DFT results

r²SCAN run on Zn4S2TeSe (I-4), (1+1) SL finished: atomic volume = 22.4 A^3/atom
HSE run on BaCu2O2 (I41/amd) finished: atomic volume = 16.7 A^3/atom; vs measured: volume 16.48 Å³/atom (diffraction)
GGA-PBEsol run on B19′ NiTi finished: atomic volume = 13.2 A^3/atom; vs measured: volume 13.73 Å³/atom (diffraction)
GGA-PBEsol run on MnFeIr4Co2 (Pmmm), (1+1) SL finished: atomic volume = 12.4 A^3/atom
GGA-PBEsol run on Hf2RhAu3 (P4mm) finished: atomic volume = 17.5 A^3/atom
r²SCAN run on ScN (P42/mnm) finished: atomic volume = 14.9 A^3/atom; vs measured: ScN (Fm-3m): volume 10.94 Å³/atom (diffraction)
GFN1-xTB (tight binding) run on In2AsP (P4/nmm), (2+2) SL finished: atomic volume = 19.6 A^3/atom
GGA-PBEsol run on BaCu3Si (P4/nmm) finished: atomic volume = 18.3 A^3/atom
MACE-MPA-0 (machine-learned potential) run on Zr2InGa (Cmmm) finished: atomic volume = 20.6 A^3/atom
rMS-RPBEl run on YSc2Pd3 (P4/mmm) finished: atomic volume = 19.3 A^3/atom
GGA-PBEsol run on NbGeO4 (Cmmm), (1+1) SL finished: atomic volume = 10.6 A^3/atom
GGA-PBEsol run on LiCu2Pd2In (Imm2), (1+1) SL finished: atomic volume = 15.1 A^3/atom
PET-OMat-S (machine-learned potential) run on LaAlY2Ag4 (P4/mmm), (1+1) SL finished: atomic volume = 23.1 A^3/atom
r²SCAN run on Cu2AlInBr8 (C2), (1+1) SL finished: atomic volume = 30.7 A^3/atom
rSCAN run on chalcopyrite CuBSe2 (I-42d) finished: atomic volume = 16.9 A^3/atom
r²SCAN run on A15 Cr3Ge finished: atomic volume = 11.7 A^3/atom
PET-OMat-S (machine-learned potential) run on L12 TiPt3 (Pm-3m) finished: atomic volume = 15.3 A^3/atom; vs measured: volume 14.80 Å³/atom (diffraction)
PET-OMat-S (machine-learned potential) run on TaNbB3 (C2/m), (2+2) SL finished: atomic volume = 10.1 A^3/atom
GGA-PBEsol run on SnGeSTe (R3m) finished: atomic volume = 25.1 A^3/atom
vdW-DF run on NbMoCN (P-3m1), (2+2) SL finished: atomic volume = 11.1 A^3/atom
GGA-PBEsol run on NbVCrAl (Ama2) finished: atomic volume = 14.1 A^3/atom
LDA run on BaPb2 (P-3m1) finished: atomic volume = 35.2 A^3/atom
MACE-MPA-0 (machine-learned potential) run on GeS2 (I-42d) finished: atomic volume = 25.3 A^3/atom; vs measured: volume 22.88 Å³/atom (diffraction)
HSE run on CsRb3Pt2Bi2Sb2 (Amm2), (1+1) SL finished: atomic volume = 38.4 A^3/atom